DFT results

With Stillinger-Weber (force field), we obtain for monoclinic Cd8S4Se3Te (No. 6) a Hill shear modulus of 33.41 GPa and a Hill Young's modulus EH of 83.51 GPa.
With MACE-MPA-0 (machine-learned potential), we obtain for trigonal Fe2CoNi (No. 156) a Hill shear modulus of 48.70 GPa, a Hill Young's modulus EH of 132.7 GPa, an elastic stiffness coefficient c11 of 226.7 GPa, an elastic stiffness coefficient c12 of 152.6 GPa, an elastic stiffness coefficient c13 of 91.84 GPa and an elastic stiffness coefficient c33 of 319.1 GPa.
With DFT-PBE, we obtain for trigonal Ga2AlP2Sb (No. 156) a Hill shear modulus of 36.22 GPa, a Hill Young's modulus EH of 91.39 GPa, an elastic stiffness coefficient c11 of 115.2 GPa, an elastic stiffness coefficient c12 of 45.45 GPa, an elastic stiffness coefficient c13 of 29.78 GPa and an elastic stiffness coefficient c33 of 134.4 GPa.
With PET-OMAD-S (machine-learned potential), we obtain for rhombohedral PbCdSSe (No. 160) a Hill shear modulus of 24.87 GPa, a Hill Young's modulus EH of 65.88 GPa, an elastic stiffness coefficient c11 of 93.29 GPa, an elastic stiffness coefficient c12 of 48.00 GPa, an elastic stiffness coefficient c13 of 47.30 GPa and an elastic stiffness coefficient c33 of 91.79 GPa.
With MACE-MPA-0 (machine-learned potential), we obtain for monoclinic Zn2ScAl3O8 (No. 8) a Hill shear modulus of 56.46 GPa and a Hill Young's modulus EH of 152.6 GPa.
With DFT-PBEsol, we obtain for vacancy-ordered double perovskite cesium tellurium chloride a Hill shear modulus of 6.38 GPa, a Hill Young's modulus EH of 16.15 GPa, an elastic stiffness coefficient c11 of 18.23 GPa, an elastic stiffness coefficient c12 of 8.10 GPa and an elastic stiffness coefficient c44 of 7.44 GPa.
With PET-OMat-S (machine-learned potential), we obtain for orthorhombic Fe3PtNi8 (No. 47) a Hill shear modulus of 93.61 GPa and a Hill Young's modulus EH of 235.6 GPa.
Calculations on tetragonal Sc3GaN4 (No. 139) with PET-MAD-S 1.6 (machine-learned potential) yield a Hill shear modulus of 146.0 GPa, a Hill Young's modulus EH of 352.5 GPa, an elastic stiffness coefficient c11 of 366.0 GPa, an elastic stiffness coefficient c12 of 96.73 GPa, an elastic stiffness coefficient c13 of 126.1 GPa and an elastic stiffness coefficient c33 of 375.8 GPa.
With SevenNet-l3i5 (machine-learned potential), we obtain for monoclinic Sc2InAlN4 (No. 10) a Hill shear modulus of 83.06 GPa, a Hill Young's modulus EH of 216.8 GPa, a Poisson's ratio (Voigt–Reuss–Hill average) of 0.305, a longitudinal acoustic velocity (polycrystalline average) of 7.468 km s⁻¹, a polycrystalline transverse sound velocity of 3.958 km s⁻¹ and a Debye temperature from elastic constants of 587.5 K.
With EAM (force field), we obtain for trigonal Co3Cu4Al (No. 156) a Hill shear modulus of 39.94 GPa, a Hill Young's modulus EH of 106.0 GPa, an elastic stiffness coefficient c11 of 164.8 GPa, an elastic stiffness coefficient c12 of 89.22 GPa, an elastic stiffness coefficient c13 of 52.24 GPa and an elastic stiffness coefficient c33 of 198.6 GPa.
With MACE-MPA-0 (machine-learned potential), we obtain for orthorhombic FeCo2Pt (No. 25) a Hill shear modulus of 67.84 GPa, a Hill Young's modulus EH of 182.1 GPa, a Poisson's ratio (Voigt–Reuss–Hill average) of 0.342, a longitudinal acoustic velocity (polycrystalline average) of 4.833 km s⁻¹, a polycrystalline transverse sound velocity of 2.368 km s⁻¹ and a Debye temperature from elastic constants of 339.8 K.
Calculations on orthorhombic TiTaS4 (No. 65) with MACE-MPA-0 (machine-learned potential) (remark: doubtful: the cell is unstable against strain in DFT) yield a Hill shear modulus of 26.12 GPa, a Hill Young's modulus EH of 70.43 GPa, a Poisson's ratio (Voigt–Reuss–Hill average) of 0.348, a longitudinal acoustic velocity (polycrystalline average) of 4.762 km s⁻¹, a polycrystalline transverse sound velocity of 2.298 km s⁻¹ and a Debye temperature from elastic constants of 283.4 K.
With PET-OMat-S (machine-learned potential), we obtain for trigonal Ta4WCN4 (No. 156) a Hill shear modulus of 195.4 GPa, a Hill Young's modulus EH of 490.2 GPa, an elastic stiffness coefficient c11 of 600.2 GPa, an elastic stiffness coefficient c12 of 187.3 GPa, an elastic stiffness coefficient c13 of 182.8 GPa and an elastic stiffness coefficient c33 of 693.2 GPa.
With MACE-MPA-0 (machine-learned potential), we obtain for Sr3NbTi2O9 (P4/mmm) a Hill shear modulus of 96.24 GPa, a Hill Young's modulus EH of 243.4 GPa, an elastic stiffness coefficient c11 of 327.1 GPa, an elastic stiffness coefficient c12 of 96.70 GPa, an elastic stiffness coefficient c13 of 97.14 GPa and an elastic stiffness coefficient c33 of 313.2 GPa.
With PET-OMat-S (machine-learned potential), we obtain for LiInTe2 (I-42d) (on the lattice of LiGaTe2) a Hill shear modulus of 10.07 GPa, a Hill Young's modulus EH of 27.61 GPa, an elastic stiffness coefficient c11 of 44.20 GPa, an elastic stiffness coefficient c12 of 30.10 GPa, an elastic stiffness coefficient c13 of 32.38 GPa and an elastic stiffness coefficient c33 of 43.96 GPa.
With SevenNet-l3i5 (machine-learned potential), we obtain for CdHgZnTe3 (Imm2) a Hill shear modulus of 14.07 GPa, a Hill Young's modulus EH of 37.46 GPa, a Poisson's ratio (Voigt–Reuss–Hill average) of 0.331, a longitudinal acoustic velocity (polycrystalline average) of 3.006 km s⁻¹, a polycrystalline transverse sound velocity of 1.511 km s⁻¹ and a Debye temperature from elastic constants of 155.5 K.
With PET-MAD-S 1.6 (machine-learned potential), we obtain for trigonal As3Se2S (No. 164) a Hill shear modulus of 21.10 GPa, a Hill Young's modulus EH of 57.68 GPa, an elastic stiffness coefficient c11 of 108.5 GPa, an elastic stiffness coefficient c12 of 51.66 GPa, an elastic stiffness coefficient c13 of 64.35 GPa and an elastic stiffness coefficient c33 of 77.79 GPa.
Calculations on LaBiAl2O6 (P4/mmm) with MACE-MPA-0 (machine-learned potential) yield a Hill shear modulus of 113.7 GPa, a Hill Young's modulus EH of 286.2 GPa, an elastic stiffness coefficient c11 of 316.0 GPa, an elastic stiffness coefficient c12 of 137.1 GPa, an elastic stiffness coefficient c13 of 137.7 GPa and an elastic stiffness coefficient c33 of 316.4 GPa.
Calculations on zinc-blende CdTe (F-43m) with CHGNet 0.3.0 (machine-learned potential) yield a Hill shear modulus of 2.33 GPa, a Hill Young's modulus EH of 6.79 GPa, an elastic stiffness coefficient c11 of 29.31 GPa, an elastic stiffness coefficient c12 of 26.11 GPa, an elastic stiffness coefficient c44 of 2.99 GPa and a Poisson's ratio (Voigt–Reuss–Hill average) of 0.458. Experimentally, it has a shear modulus of 14 GPa (polycrystal, 298 K), a Young's modulus of 38.1 GPa (literature aggregate value), a C11 of 53.8 GPa (293 K), a C12 of 36.1 GPa, a C44 of 20.44 GPa (single crystal, 293 K, ultrasonic) and a Poisson's ratio of 0.41 (zincblende).
With PET-OMAD-S (machine-learned potential), we obtain for MoTiN2 (P4/mmm) a Hill shear modulus of 116.1 GPa, a Hill Young's modulus EH of 308.4 GPa, an elastic stiffness coefficient c11 of 438.4 GPa, an elastic stiffness coefficient c12 of 309.6 GPa, an elastic stiffness coefficient c13 of 146.3 GPa and an elastic stiffness coefficient c33 of 611.3 GPa.
Calculations on hexagonal Ni2Au2CdGe (No. 187) with PET-OMat-S (machine-learned potential) yield a Hill shear modulus of 18.48 GPa, a Hill Young's modulus EH of 52.98 GPa, an elastic stiffness coefficient c11 of 175.8 GPa, an elastic stiffness coefficient c12 of 124.0 GPa, an elastic stiffness coefficient c13 of 99.09 GPa and an elastic stiffness coefficient c33 of 193.5 GPa.
Calculations on trigonal Sn3Ge2Si (No. 156) with PET-OMat-S (machine-learned potential) yield a Hill shear modulus of 25.40 GPa, a Hill Young's modulus EH of 64.18 GPa, an elastic stiffness coefficient c11 of 80.48 GPa, an elastic stiffness coefficient c12 of 26.87 GPa, an elastic stiffness coefficient c13 of 25.05 GPa and an elastic stiffness coefficient c33 of 92.36 GPa.
With AM05, we obtain for cubic zirconia a Hill shear modulus of 111.1 GPa, a Hill Young's modulus EH of 290.3 GPa, an elastic stiffness coefficient c11 of 546.5 GPa, an elastic stiffness coefficient c12 of 102.5 GPa and an elastic stiffness coefficient c44 of 67.11 GPa. Measurements on it find a Young's modulus of 210 GPa (cubic), a C11 of 410 GPa (cubic, single crystal, Y2O3-stabilised, 4-20 wt% Y2O3), a C12 of 110 GPa (cubic, single crystal) and a C44 of 60 GPa (cubic, single crystal). Measurements on ZrO2 (monoclinic, P21/c) find a shear modulus of 97 GPa (polycrystal, extrapolated to zero porosity).
With PET-OMAD-S+D3(BJ) (machine-learned potential), we obtain for TlGaSeTe (R3m) a Hill shear modulus of 19.81 GPa, a Hill Young's modulus EH of 50.36 GPa, an elastic stiffness coefficient c11 of 67.57 GPa, an elastic stiffness coefficient c12 of 25.42 GPa, an elastic stiffness coefficient c13 of 20.29 GPa and an elastic stiffness coefficient c33 of 63.67 GPa.
Calculations on tetragonal chromium nitride (CrN) (No. 139) with PET-OMat-S (machine-learned potential) yield a Hill shear modulus of 135.2 GPa, a Hill Young's modulus EH of 330.2 GPa, a Poisson's ratio (Voigt–Reuss–Hill average) of 0.221, a longitudinal acoustic velocity (polycrystalline average) of 7.785 km s⁻¹, a polycrystalline transverse sound velocity of 4.657 km s⁻¹ and a Debye temperature from elastic constants of 743.4 K. As measured, CrN (Fm-3m) has a Young's modulus of 400 GPa (298 K) and a Poisson's ratio of 0.22 (film).
Calculations on zinc-blende SiGe (F-43m) with DFT-PBEsol yield a Hill shear modulus of 56.27 GPa, a Hill Young's modulus EH of 137.3 GPa, an elastic stiffness coefficient c11 of 137.7 GPa, an elastic stiffness coefficient c12 of 53.58 GPa and an elastic stiffness coefficient c44 of 68.39 GPa.
Calculations on HfNbGe2Si2 (C2) with MACE-MPA-0 (machine-learned potential) yield a Hill shear modulus of 102.7 GPa and a Hill Young's modulus EH of 256.0 GPa.
With DFT-PBEsol, we obtain for monoclinic GeSi2 (No. 8) a Hill shear modulus of 58.38 GPa and a Hill Young's modulus EH of 142.6 GPa.
With PET-OMat-S (machine-learned potential), we obtain for trigonal In3P2Sb (No. 156) a Hill shear modulus of 24.04 GPa, a Hill Young's modulus EH of 61.59 GPa, an elastic stiffness coefficient c11 of 79.91 GPa, an elastic stiffness coefficient c12 of 29.79 GPa, an elastic stiffness coefficient c13 of 27.37 GPa and an elastic stiffness coefficient c33 of 93.54 GPa.
With PET-MAD-S 1.6 (machine-learned potential), we obtain for cubic aluminum nitride (No. 216) a Hill shear modulus of 132.4 GPa, a Hill Young's modulus EH of 323.0 GPa, an elastic stiffness coefficient c11 of 292.2 GPa, an elastic stiffness coefficient c12 of 141.8 GPa, an elastic stiffness coefficient c44 of 193.4 GPa and a Poisson's ratio (Voigt–Reuss–Hill average) of 0.220. Measurements on AlN (P63mc) find a shear modulus of 126 GPa (ceramic, hot-pressed), a Young's modulus of 340 GPa and a Poisson's ratio of 0.24 (ceramic).
With PET-MAD-S 1.6 (machine-learned potential), we obtain for fcc copper a Hill shear modulus of 44.25 GPa, a Hill Young's modulus EH of 119.4 GPa, an elastic stiffness coefficient c11 of 164.2 GPa, an elastic stiffness coefficient c12 of 115.8 GPa, an elastic stiffness coefficient c44 of 66.26 GPa and a Poisson's ratio (Voigt–Reuss–Hill average) of 0.349. Experiment gives it a shear modulus of 44 GPa (approximate), a Young's modulus of 129.8 GPa (298 K, OFHC grade), a C11 of 168.4 GPa (single crystal, 300 K), a C12 of 120.9 GPa (fcc, 300 K, electromagnetic acoustic resonance), a C44 of 75.3 GPa (cubic, single crystal, 298 K, adiabatic) and a Poisson's ratio of 0.343 (rolled).
Calculations on diamond-cubic Ge (Fd-3m) with rSCAN yield a Hill shear modulus of 54.54 GPa, a Hill Young's modulus EH of 130.6 GPa, an elastic stiffness coefficient c11 of 125.9 GPa, an elastic stiffness coefficient c12 of 44.74 GPa and an elastic stiffness coefficient c44 of 66.49 GPa. Experiment gives Ge (Fd-3m) a shear modulus of 54.8 GPa, a Young's modulus of 129 GPa, a C11 of 129.8 GPa (single crystal, 298 K), a C12 of 48 GPa (diamond) and a C44 of 67.2 GPa (single crystal).